[PBEsol+DMFT] Pt4CoNi in P4/nmm, +1.5% shear strain between [110] and [001]: largest screened d-shell local moment in the paramagnetic phase = 1.335 μB, max. d-shell μ_inst = 1.807 μB, quasiparticle mass renormalization = 2.102
[r²SCAN] GeCu2O4 in C2/c, no. 15, biaxial ε_∥ = -1.5%, (110) plane: largest on-site spin moment = 0.667 μB, total energy per atom referenced to zero strain = 2.987 meV/atom, average in-plane stress (tensile positive) = -2.547 GPa [lab value: GeCu2O4 (I41/amd): ordered moment 0.89 μB (for Cu, roughly, at 2 K, by neutron diffraction, on a powder)]
[r²SCAN] Nb5B6 in Cmmm, no. 65, +1.5% [010] uniaxial strain: cell volume per atom = 10.9 A^3/atom
[PET-OMat-S (machine-learned potential)] NpB2Si in R-3m, no. 166 (remark: without LO-TO splitting): ω_max(Γ) = 857 cm^-1
[GGA-PBEsol] Sc3Ga2N5 in I-4m2, no. 119, biaxial ε_∥ = -1.2%, (001) plane: cell volume per atom = 12.9 A^3/atom
[GGA-PBEsol] Hf2Ti2MoIr3 in I-4m2, no. 119, biaxial ε_∥ = +1%, (001) plane (remark: doubtful: the average over energy may be far from the value at the Fermi level itself, and can even change the other way): density of states N(E) averaged over approximately E_F ± 0.2 eV = 0.479 states/eV per atom
[LDA] MgPb2S2Se in I4mm, no. 107: average electron effective mass = 0.26 mₑ
[optB88-vdW] PbSiCSn in Pmm2, no. 25, using the GeSiCSn cell parameters: density of states N(E) averaged over approximately E_F ± 0.2 eV = 0.215 states/eV per atom
[GGA-PBEsol] TiRhCo2 in P4/mmm, no. 123: cell volume per atom = 11.9 A^3/atom
[MS2] YTaGe in I4/mmm, no. 139, using the YZrGe cell parameters: density of states N(E) averaged over approximately E_F ± 0.2 eV = 0.979 states/eV per atom
[r²SCAN] La2Sn2O7 in Fd-3m, +3% uniaxial strain along [110], other dimensions held: calculated E_g (direct) = 3.195 eV [lab value: unstrained La2Sn2O7 (pyrochlore, Fd-3m): band gap 4.3 eV]
[rev-vdW-DF2] In2Ga2Te3Se3 in Cm, no. 8, using the In2Ga2Te3S3 cell parameters (remark: doubtful: the gap is so narrow that the bands may be inverted): direction-averaged hole mass m_h (harmonic mean) = 0.385 mₑ
[PET-MAD-S 1.6 (machine-learned potential)] Pb2ZnSSe2 in Cmc21: G_VRH = 8.92 GPa, polycrystalline Young's modulus (Hill) = 23.11 GPa, Poisson's ratio (Hill) = 0.295, longitudinal wave speed c_L in a polycrystal = 2.168 km s⁻¹, transverse sound velocity v_t of the polycrystalline aggregate = 1.169 km s⁻¹, θ_D from elastic constants = 127.3 K
[GGA-PBEsol] Co2Sn3 in P-3m1: formation energy = -0.06 eV/atom
[HSE] HfNi4S4 in I-42m, no. 121, biaxial ε_∥ = +1%, (110) plane: cell volume per atom = 16.5 A^3/atom
[PET-OMat-S (machine-learned potential)] Ni2AuZn in P4/mmm, no. 123: C44 = 90.26 GPa, Poisson's ratio (Hill) = 0.359, longitudinal wave speed c_L in a polycrystal = 4.275 km s⁻¹, transverse sound velocity v_t of the polycrystalline aggregate = 2.002 km s⁻¹, θ_D from elastic constants = 283.6 K
[TM] TiTaNiGe5 in P4/mmm, no. 123 (remark: doubtful: it includes the strain energy of another functional's geometry): formation energy = -0.13 eV/atom
[LDA] Sc2LiAgSe4 in Ima2, no. 46 (remark: doubtful: it includes the strain energy of another functional's geometry): formation energy = -1.31 eV/atom
[GGA-PBEsol] GdSCl in P4/nmm, no. 129: largest on-site spin moment = 6.775 μB
[AM05] Fe5CoSi2 in P-4m2, no. 115: cell volume per atom = 10.5 A^3/atom
[GGA-PBEsol] MoFe2Pt in I-4m2, no. 119 (remark: doubtful): formation energy = -0.11 eV/atom
[r²SCAN] beta-Zn2V2O7 in C2/m: average electron effective mass = 1.43 mₑ
[SevenNet-0+D3(BJ) (machine-learned potential)] C4H20Cl6Ir2O6 in P-1, no. 2, biaxial ε_∥ = -0.8%, (001) plane: total energy per atom referenced to zero strain = 0.120 meV/atom, average in-plane stress (tensile positive) = -0.227 GPa
[HSE] BaLiBi in P63/mmc, no. 194: lattice constant a = 4.993 Å, c = 9.242 Å, crystal density = 5.878 g/cc, ⟨d_NN⟩ = 3.154 Å, shortest Li nearest-neighbour distance = 2.883 Å, longest Li bond length in the first coordination shell = 2.883 Å [lab value: a = 4.992 Å (single crystal, 200 K, single-crystal X-ray diffraction)]